First-principles data

| crystal | symmetry | system | functional | remark | top zone-centre optical mode [cm-1] | observed |
|---|---|---|---|---|---|---|
| PdTlSe | C2/m | - | DFT-PBEsol | doubtful: it relaxed to a cell whose proportions differ from the given one's by over 8%; without LO-TO splitting | 229 | - |
| PdWS$_2$Se$_2$ | C2/m | - | rVV10 | without LO-TO splitting | 331 | - |
| Mn$_3$Hg$_3$S$_4$Te$_2$ | P3m1 | - | MACE-MPA-0 (machine-learned potential) | without LO-TO splitting | 256 | - |
| Cu2Ga2Se2TeS | P1 | - | PET-OMAD-S (machine-learned potential) | without LO-TO splitting | 307 | - |
| MgCu2GeSe4 | I-42m | - | N12 | without LO-TO splitting | 285 | - |
| In$_5$GaP$_6$ | P3m1 | - | GFN1-xTB (tight binding) | without LO-TO splitting | 364 | - |
| C$_5$H$_5$NO$_3$S | P2$_1$/c | at 4 GPa | r2SCAN+D3(BJ) | without LO-TO splitting | 3310 | - |
| Fe$_6$CoPd$_2$Ni$_3$ | P4mm | - | PET-OMat-S (machine-learned potential) | without LO-TO splitting | 268 | - |
| C40 CrSi2 | P6222 | -1% uniaxial strain along [0001] | SevenNet-l3i5 (machine-learned potential) | without LO-TO splitting | 402 | CrSi2 (P6222): highest zone-centre phonon = 456 cm⁻¹ (the highest Raman-active mode, at 295 K, by Raman spectroscopy, on a single crystal) |
| MgCu$_2$SnTe$_4$ | I-42m | - | WC | without LO-TO splitting | 280 | - |
| Hf$_3$Br$_2$Cl$_4$ | P3m1 | - | SevenNet-0+D3(BJ) (machine-learned potential) | without LO-TO splitting | 285 | - |
| NbCr$_3$Al$_2$C$_2$ | P3m1 | - | DFT-PBEsol | without LO-TO splitting | 691 | - |
| Ru$_4$CuAl$_3$ | R-3m | - | SevenNet-l3i5 (machine-learned potential) | without LO-TO splitting | 296 | - |
| Sc$_3$BiO$_7$ | Cmcm | - | SevenNet-0 (machine-learned potential) | without LO-TO splitting | 724 | - |
| Sc2Al6AsP3 | Amm2 | - | PET-OMAD-S (machine-learned potential) | doubtful: it relaxed to a cell whose proportions differ from the given one's by over 8%; without LO-TO splitting | 359 | - |
| Sn$_2$LaTaO$_6$ | R-3 | - | SevenNet-l3i5 (machine-learned potential) | without LO-TO splitting | 717 | - |
| InScAl$_2$N$_4$ | I-4m2 | - | MACE-MPA-0 (machine-learned potential) | without LO-TO splitting | 570 | - |
| TaSSe | - | freestanding sheet, +3% uniaxial strain along a shortest lattice vector | PET-OMat-S (machine-learned potential) | without LO-TO splitting | 353 | - |
| Au$_2$CdSiS$_3$Se | Cm | - | PET-OMat-S (machine-learned potential) | doubtful: it relaxed to a cell whose proportions differ from the given one's by over 8%; without LO-TO splitting | 483 | - |
| OsCuO3 | R-3 | - | DFT-PBEsol | without LO-TO splitting | 631 | - |
| C$_7$H$_9$N | C2/c | - | PET-MAD-S 1.6+D3(BJ) (machine-learned potential) | without LO-TO splitting | 3133 | - |
| Li3LuAs2 | P-3m1, #164 | - | DFT-HSE06 | without LO-TO splitting | 457 | - |
| CrTi$_2$HfN$_4$ | Cmmm | - | PET-OMat-S (machine-learned potential) | without LO-TO splitting | 615 | - |
| GaAl$_3$PSb$_3$ | R3m | - | PET-OMAD-S (machine-learned potential) | without LO-TO splitting | 411 | - |